We ran PET-OMat-S (machine-learned potential) on tetragonal LaCuCoGe₂ (I4̄m2) and found that its isotropic shear modulus μ (Hill approximation) is 51.17 GPa, its isotropic Young's modulus in the Voigt–Reuss–Hill (VRH) scheme is 130.7 GPa, its C11 is 170.2 GPa, its C12 is 55.05 GPa, its C13 is 73.00 GPa and its C33 is 136.8 GPa.
We ran rVV10 on a 2D sheet of monoclinic ordered Sn₀.₅Ge₀.₅Se₂ (C2/m) (2 layers) and found that its electron affinity (EA) is 5.74 eV.
When cubic Ni₈Mg₃MnSn₄ (Pm3̄m) is calculated with PBE, the calculated density is 7.656 g/cm^3, the mean nearest-neighbour (NN) spacing is 2.629 Å, the lattice parameter along the a axis is 6.150 Å, the average distance from Mn to its 8 nearest neighbors is 2.594 Å and the average distance from Mg to its 8 nearest neighbors is 2.687 Å.
We ran AM05 on a neutral tungsten monovacancy (VW) in hexagonal WSiC₂ (P6₃mc) (32-atom cell) and found that its DOS near E_F (about ±0.4 eV) is 0.358 states/eV per atom.
We ran PBE on the (112̄0) surface plane of rhombohedral MnCu (R3̄m) (7.7 Å film) (remark: not the ground state) and found that its DOS near E_F (about ±0.2 eV) is 0.807 states/eV per atom, its spin polarization near E_F is -44.44 % and its highest spin moment of any atom is 3.816 μ_B.
We ran LDA on tantalum-site gallium (GaTa) in hexagonal WTaS₂Se₂ (P6̄m2) (1 in 4) (remark: doubtful: it includes the strain energy of another functional's geometry) and found that its ΔE_sub is 4.00 eV.
We ran WC on the (101) surface plane of theta-Al₂Cu (9.5 Å film) and found that its DOS near E_F (about ±0.2 eV) is 0.397 states/eV per atom.
When the (112̄0) surface plane of rhombohedral Ba₂N (dibarium nitride) (R3̄m) (5.9 Å film) is calculated with r²SCAN, the DOS near E_F (about ±0.2 eV) is 0.542 states/eV per atom.
When PrAlO3 (R-3c) is measured, the volume is 10.78 Å³/atom (diffraction). When rhombohedral perovskite praseodymium aluminate is calculated with PBE, the V/N is 10.8 Å³ per atom.
When V substituting for Zr in BaSrZrTiO6 (P42/m) (1 in 4) is calculated with B3LYP (remark: doubtful), the theoretical max. energy gap near E_F is 3.026 eV.
We ran PBEsol on monoclinic Ti₃Nb₂CN₄ (Cm) and found that its DOS near E_F (about ±0.4 eV) is 0.391 states/eV per atom.
When a sheet of ZnSn3O4 (I4mm) (3 layers) is calculated with LDA (remark: doubtful), the m_e* is 0.52 m0.